rVV10 predicts that monoclinic ordered Zr0.5Ti0.5Te2 (space group C2/m) (remark: without LO-TO splitting) has a top zone-centre optical mode of 228 cm-1.
Experimentally, unstrained SnO2 (P42/mnm) has a highest zone-centre phonon of 781 cm⁻¹ (Raman). PET-OMat-S+D3(BJ) (machine-learned potential) gives tetragonal rutile SnO2 (-3.6% biaxial strain in (100), no Poisson relaxation) (remark: without LO-TO splitting) a top zone-centre optical mode of 792 cm-1.
PBEsol predicts that cubic MgYAu4 (space group F-43m) (remark: without LO-TO splitting) has a top zone-centre optical mode of 226 cm-1.
PBEsol gives hexagonal CdSe (+1.6% (11-20) biaxial strain) (remark: without LO-TO splitting) a top zone-centre optical mode of 179 cm-1.
vdW-DF3-opt2 predicts that TiNbVW (space group F-43m) (-0.75% biaxial strain in the (001) plane) (remark: without LO-TO splitting) has a top zone-centre optical mode of 242 cm-1.
PET-OMAD-S (machine-learned potential) gives Ti2GaGe3 (space group Amm2) (+2.4% biaxial strain in the (001) plane) (remark: without LO-TO splitting) a top zone-centre optical mode of 260 cm-1.
PBEsol gives hexagonal NbWRuC (space group P-6m2) (remark: without LO-TO splitting) a top zone-centre optical mode of 685 cm-1.
HSE06 gives triclinic MgZnCdS3 (space group P1) (remark: without LO-TO splitting) a top zone-centre optical mode of 350 cm-1.
r2SCAN gives Ag2AuTlTiSe4 (space group P-42m) (on the lattice of Ag2AuTlTiS4) (remark: without LO-TO splitting) a top zone-centre optical mode of 328 cm-1.
r2SCAN+D3(BJ) gives rhombohedral CB4Cl6O (space group R3m) (at p = 4.5 GPa) (remark: without LO-TO splitting) a top zone-centre optical mode of 2225 cm-1.
HSE06 predicts that tetragonal V2MoCu (space group P4/mmm) (remark: without LO-TO splitting) has a top zone-centre optical mode of 299 cm-1.
r2SCAN predicts that trigonal ordered GaP0.5As0.5 (space group P3m1) (remark: without LO-TO splitting) has a top zone-centre optical mode of 356 cm-1.
LC-ωPBE+SOC predicts that tetragonal RbMg4Sb3 (space group P4/mmm) (at p = 8 GPa) (remark: without LO-TO splitting) has a top zone-centre optical mode of 332 cm-1.
r2SCAN predicts that trigonal GeSn2 (space group P3m1) (+4.5% uniaxial deformation along [0001], cell otherwise fixed) (remark: without LO-TO splitting) has a top zone-centre optical mode of 209 cm-1.
HSE12s predicts that NaHgSbSe4 (space group I-4) (on the lattice of NaHgSbS4) (remark: without LO-TO splitting) has a top zone-centre optical mode of 275 cm-1.
PBEsol predicts that L12 TiCo3 (remark: without LO-TO splitting) has a top zone-centre optical mode of 297 cm-1.
PBEsol predicts that orthorhombic RaAlInTe4 (space group I222) (-1.2% uniaxial strain parallel to [100]) (remark: without LO-TO splitting) has a top zone-centre optical mode of 303 cm-1.
PBEsol predicts that tetragonal TiMoCN (space group P4mm) (remark: without LO-TO splitting) has a top zone-centre optical mode of 691 cm-1.
Stillinger-Weber (force field) predicts that rhombohedral Cd7S3SeTe3 (space group R3m) (remark: without LO-TO splitting) has a top zone-centre optical mode of 356 cm-1.
HSE06 gives cubic Ca6SnS8 (space group Fm-3m) (remark: without LO-TO splitting) a top zone-centre optical mode of 286 cm-1.
PBEsol predicts that triclinic Ag2TlBiI4Br2 (space group P1) (remark: without LO-TO splitting) has a top zone-centre optical mode of 151 cm-1.
PBEsol gives cubic NiCu2Al (space group F-43m) (using the PtCu2Al cell parameters) (remark: without LO-TO splitting) a top zone-centre optical mode of 254 cm-1.
r2SCAN gives Mo2RhNi (space group Pmmm) (remark: without LO-TO splitting) a top zone-centre optical mode of 243 cm-1.
r2SCAN gives tetragonal Hf5Ru3 (space group P4/mmm) (remark: without LO-TO splitting) a top zone-centre optical mode of 209 cm-1.
PBEsol predicts that monoclinic B5P2AsBi2 (space group C2) (at p = 20 GPa) (remark: without LO-TO splitting) has a top zone-centre optical mode of 880 cm-1.
r2SCAN gives Al6MoWCo4 (space group I4/mmm) (remark: without LO-TO splitting) a top zone-centre optical mode of 407 cm-1.
r2SCAN+rVV10 gives hexagonal SnTe2 (space group P63/mmc) (using the TiTe2 cell parameters) (remark: without LO-TO splitting) a top zone-centre optical mode of 127 cm-1.
SevenNet-0 (machine-learned potential) predicts that HfGeSe4 (space group I41/a) (+2.4% uniaxial strain along [100], other dimensions held) (remark: without LO-TO splitting) has a top zone-centre optical mode of 197 cm-1.
HSE06 predicts that D022 VAl3 (-1.6% uniaxial strain parallel to [100]) (remark: without LO-TO splitting) has a top zone-centre optical mode of 408 cm-1.
PBEsol gives orthorhombic Cu2HgSnS2Se2 (space group Fmm2) (remark: without LO-TO splitting) a top zone-centre optical mode of 304 cm-1.
When Si0.5Ge0.5 (diamond-type random alloy, Fd-3m) is measured, the highest zone-centre phonon is 490 cm⁻¹ (film, 300 K, Raman scattering). LDA predicts that trigonal ordered Si0.5Ge0.5 (space group P3m1) (remark: without LO-TO splitting) has a top zone-centre optical mode of 415 cm-1.
r2SCAN+D3(BJ) gives hexagonal BCl3 (space group P63/m) (at p = 3 GPa) (remark: without LO-TO splitting) a top zone-centre optical mode of 938 cm-1.